GGA-PBEsol gives a (1 0 0) slab of HgZn2Se3 (space group Imm2) (8.2-Å-thick slab) a surface energy of 0.32 J/m².
GGA-PBE predicts that MgPbS2 (space group Pmmn) has a calculated band gap of 1.16 eV.
GGA-PBE gives a (1 0 0) slab of InGa2PAs2 (space group Imm2) (4.0-Å-thick slab) (remark: doubtful: it includes the strain energy of another functional's geometry) a surface energy of 0.43 J/m².
GGA-PBEsol gives In2AlP2Sb (space group P-3m1) a density of states within about 0.4 eV of the Fermi level of 0.368 states/eV per atom.
GGA-PBE predicts that a (0 1 0) slab of GeZrO4 (space group P21/m) (7.4-Å-thick slab) has a surface energy of 0.57 J/m².
SevenNet-0 (machine-learned potential) predicts that Al2AsSb (space group R3m) has a volume of 26.6 Å³ per atom.
GGA-PBE gives a (1 0 0) slab of ThCr2Si2-type YIr2Si2 (8.0-Å-thick slab) (remark: doubtful) a density of states within about 0.2 eV of the Fermi level of 0.574 states/eV per atom.
r2SCAN meta-GGA gives a (11-20) slab of InBP2 (space group R3m) (3.6-Å-thick slab) a mean distance to the nearest neighbour of 2.036 Å, a distance between the film's outermost nuclei of 2.663 Å and a shortest distance between two atoms of 1.863 Å.
HSE06@PBE predicts that AsNbO4 (space group Pna21) has a calculated band gap of 4.46 eV.
GGA-PBE gives a (0 0 1) slab of face-centered cubic Au (8.2-Å-thick slab) (remark: doubtful: it includes the strain energy of another functional's geometry) a surface energy of 0.90 J/m². In experiments on Au (Fm-3m), the mean surface energy is 1.37 J/m² (in ultra high vacuum or helium).
rev-vdW-DF2 predicts that an Al-on-Hf substitution (Al_Hf) in HfSnS4 (space group P-3m1) (sublattice concentration 1/4) has a calculated widest gap near the Fermi level of 0.695 eV and a calculated gap between filled and empty levels of 0.000 eV.
GGA-PBE predicts that a (110) film of GaBi (about 13 Å thick, with P for the outermost Bi) has a work function of 4.59 eV.
GGA-PBEsol gives a (10-10) slab of moncheite (PtTe2) (10.5-Å-thick slab) a surface energy of 0.67 J/m².
revPBE gives a (0001) slab of Li2AgP (space group P63/mmc) (19.0-Å-thick slab) a work function of 1.78 eV.
revPBE predicts that a (1 0 0) slab of SrFe2O3 (space group Cmmm) (7.7-Å-thick slab) (remark: doubtful: it includes the strain energy of another functional's geometry) has a surface energy of 0.53 J/m².
GGA-PBE predicts that the (111) surface of L12 TiZn3 (space group Pm-3m) (4.5 Å film) (remark: doubtful) has a density of states within about 0.2 eV of the Fermi level of 0.646 states/eV per atom.
PET-OMat-S (machine-learned potential) predicts that a neutral O monovacancy (V_O) (site 2 of 3) in Ta2O5 (space group Cmmm) (Ta-rich case, periodic cell with 28 atoms) has a defect formation energy of 1.90 eV.
GGA-PBEsol gives Cs2PbSnBr5Cl (space group Amm2) a density of 4.417 g/cm³, a mean distance to the nearest neighbour of 3.068 Å, a lattice constant a of 5.839 Å, a lattice constant b of 11.64 Å, a lattice constant c of 11.36 Å and a mean distance from Br to its 2 nearest neighbours of 2.916 Å.
PET-OMat-S (machine-learned potential) predicts that InB3P2Sb2 (space group R3m) has a volume of 18.4 Å³ per atom.
GGA-PBEsol gives the (010) surface of TaNbAl6 (space group C2/m) (5.7 Å film) a surface energy of 2.20 J/m².
PBE+D3(BJ) gives Si substituting for Ga (next to 1 Ga and 3 S) in InGa3Se2S2 (space group P3m1) (1 in 12) (remark: doubtful) a net spin moment of the cell of 0.099 μB and a largest spin moment on one atom of 0.008 μB.
r2SCAN meta-GGA gives a P-on-O substitution (P_O) in ordered Sr0.5Ca0.5O (space group R-3m) (sublattice concentration 1/14) a substitution energy of 6.80 eV.
GGA-PBEsol predicts that EuIn2As2 (space group P63/mmc) (remark: doubtful) has a density of states within about 0.4 eV of the Fermi level of 0.630 states/eV per atom and a spin polarisation near the Fermi level of 76.26 %.
non-SCC DFTB+LJ (tight binding) predicts that a sheet of BN (space group Fmm2) (4 layers) has a calculated smallest direct gap of 3.776 eV. As measured, BN (hexagonal (h-BN), P63/mmc) has a smallest direct gap of 6.45 eV (film, doped, 300 K, photocurrent excitation spectroscopy).